CsCl-type InRh (space group Pm-3m, No. 221), point defect Si_In, x_Si = 3.7%
functional: SCAN+rVV10
density of electronic states g(E) within roughly 0.4 eV on either side of the Fermi level: 0.503 states/eV per atom

Au2BrI (space group P42cm), sheet, 1 layer
functional: r2SCAN+D3(BJ)
remark: doubtful
ionization energy: 4.99 eV

Ga4TeS3 (space group Cm), sheet, 2 layers
functional: PBEsol+D3(BJ)
remark: doubtful
ionization energy: 4.85 eV

Cu2NiFe (space group P4mm, No. 99), (110) surface plane, 5.3 Å thick film
functional: LDA
total magnetic moment per atom: 0.86 Bohr magnetons per atom

Ag2TeSe4 (space group Pbam, No. 55), point defect As_Se (2-fold site), 1/16 substitution
functional: HSE06
remark: doubtful: the cells may differ in a second way, such as a distortion that only some of them made, so their differences needn't come from the stated change
substitutional energy: -0.38 eV

Al2Nb2Ti3 (space group R-3m, No. 166)
functional: LDA
density of electronic states g(E) within roughly 0.2 eV on either side of the Fermi level: 1.158 states/eV per atom

GaMgBa (space group P4/nmm, No. 129)
functional: r²SCAN
unit cell dimension a: 4.773 Å
length of lattice vector c: 8.043 Å

ZrHg3Se2Cl6 (space group P2_1/c, No. 14), point defect Ga_Hg (site 1 of 2), x_Ga = 8.33%
functional: EV93
total spin moment ms of the cell: 1.03 μB
largest local spin magnetic moment μ_spin: 0.298 μB

Ba2HgO2Br2 (space group C2/m)
functional: HSE06
calculated minimum vertical band gap: 5.099 eV

In3CuAg12 (space group P4/mmm, No. 123), point defect In_i⁰, relative to the pure elements, supercell of 32 atoms
functional: SevenNet-0 (machine-learned potential)
formation enthalpy: 2.56 eV

NaCl-type manganese mononitride
functional: HSE06
remark: not the ground state
largest local spin magnetic moment μ_spin: 3.780 μB
observed: MnN (theta-MnN, tetragonally distorted NaCl type, I4/mmm): ordered moment 3.3 μB (for Mn, 300 K, neutron powder diffraction)

SrAuBiSe3 (space group P21/m)
functional: LDA
remark: doubtful: it includes the strain energy of another functional's geometry
ΔEf: -0.82 eV/atom

VNbC (space group P3m1, No. 156), point defect Ge_C (next to 6 V), 1/12 substitution
functional: SOGGA11
remark: doubtful: it includes the strain energy of another functional's geometry
substitutional energy: 3.78 eV

CrAl4 (space group I4/m)
functional: r²SCAN
remark: doubtful: it relaxed to a cell whose proportions differ from the given one's by over 8%
volume: 14.9 Å^3/atom

MgSn2HgTe4 (space group P2/m), neutral Hg vacancy, 32-atom cell
functional: HSE06
density of electronic states g(E) within roughly 0.4 eV on either side of the Fermi level: 0.227 states/eV per atom

WMo2Ru3 (space group P-6m2), (11-20) surface, 5.5 Å film
functional: HSE06
calculated E_gap: 0.00 eV